DFT results

Formula	Symmetry	Method	Average volume per atom [Å³/atom]	expt.
TmZn2	Imma, no. 74	r2SCAN	18.8	volume = 19.50 Å³/atom (diffraction)